Task: estimate the DFT-PBE result for a (100) slab of MgGeO3 (C2/m) (film thickness 6.2 Å).
Answer: electron affinity (EA) 4.32 eV

Task: estimate the HSE06@PBE result for In2Ga3BN6 (P-6).
Answer: calculated bandgap energy 1.99 eV

Task: estimate the DFT-r2SCAN result for the Sn(Ga) defect in Sc2GaAlO6 (R3) (substitution level 1/4).
Answer: total spin magnetic moment of the cell 1 μ_B and maximum site-projected spin moment 0.156 μ_B

Task: estimate the DFT-PBE result for a (11-20) slab of GaBNP (R3m) (film thickness 8.0 Å).
Answer: ⟨d_NN⟩ 1.726 Å, distance between the top and bottom atomic planes of the slab 6.880 Å and minimum nearest-neighbour distance 1.418 Å

Q: What does DFT-PBE give for HP3-SiS2?
A: The cell volume per atom is 23.1 A^3/atom.
When it is measured, the volume is 21.34 Å³/atom (diffraction).

Task: estimate the DFT (LDA) result for a slab cut parallel to the (10-10) plane of SnCu (approximately 11 Å thick, with Bi on the outermost Sn sites).
Answer: calculated bandgap energy 0.00 eV

Q: What does PET-OMat-S (machine-learned potential) give for KBi2 (Fd-3m)?
A: The ΔH_f is -0.31 eV/atom.

Task: estimate the PET-OMAD-S (machine-learned potential) result for ZnSiN2 (P3m1).
Answer: elastic stiffness constant C44 75.63 GPa

Q: What does DFT-PBE give for a (100) slab of InGa4As5 (Imm2) (film thickness 8.3 Å)?
A: The electron affinity (EA) is 3.90 eV.

Q: What does DFT (LDA) give for LaRu3Ge2 (P6/mmm)?
A: The cell volume per atom is 16.9 A^3/atom.

Task: estimate the DFT-PBEsol result for the (001) surface of CdO (Fm-3m) (16.5 Å film).
Answer: density of states within about 0.2 eV of the Fermi energy 0.051 states/eV per atom

Q: What does DFT-PBEsol give for the V(Si)⁰ defect in SnSiO4 (P-421m) (24-atom supercell, referenced to the pure elements)?
A: The energy of formation is 13.90 eV.